Simulation summary

Calculations on fluorite-type PbF2 with DFT-HSE06 yield a low-frequency dielectric constant of 40.8. In experiments on it, the static permittivity is 29 (fluorite, single crystal, 298 K).
With BLYP, we obtain for euclase (BeAlSiO5H) a low-frequency dielectric constant of 7.1. Measurements on BeAlSiO5H (P21/c) find a static permittivity of 6.64 (a mean over directions, by parallel-plate capacitance, on a single crystal).
With revPBE+D3, we obtain for X2 phase Y2SiO5 a low-frequency dielectric constant of 11.9. When it is measured, the static permittivity is 10.21 (monoclinic, single crystal, along b, 6 K, multi-mode whispering gallery microwave resonator).
Calculations on Nb2CaO6 (Pbcn) with DFT-r2SCAN yield a low-frequency dielectric constant of 19.1. When it is measured, the static permittivity is 22.8 (298 K, component 11, at 5-500 kHz).
Calculations on cubic Sc2O3 (Ia-3) with DFT-PBE yield a low-frequency dielectric constant of 18.0. In experiments on it, the static permittivity is 14 (bixbyite).
Calculations on cubic SnMg2 with r²SCAN+rVV10 yield a low-frequency dielectric constant of 21.7. Experimentally, SnMg2 (Fm-3m) has a static permittivity of 23.75.
Calculations on ZrSe3 (P2_1/m) with BLYP (remark: it relaxed far from the starting structure) yield a low-frequency dielectric constant of 7.8.
With DFT-PBEsol, we obtain for Mg3(BO3)2 (Pnnm) a low-frequency dielectric constant of 7.5. Experimentally, it has a static permittivity of 7.2 (ceramic, at 16 GHz).
With DFT-HSE06, we obtain for γ-CuI a low-frequency dielectric constant of 6.6. Experimentally, it has a static permittivity of 6.5 (experimental value quoted from Hanson et al.).
Calculations on ilmenite TiMgO3 with r²SCAN+rVV10 yield a low-frequency dielectric constant of 17.6. In experiments on it, the static permittivity is 16.5 (ceramic, at microwave frequency, sintered at 1350 C, slow cooled).
Calculations on rock-salt SrSe (Fm-3m) with DFT (LDA) yield a low-frequency dielectric constant of 11.3. As measured, SrSe (Fm-3m) has a static permittivity of 8.5.
Calculations on W3Eu2O12 (C2/c) with HSEsol yield a low-frequency dielectric constant of 10.9.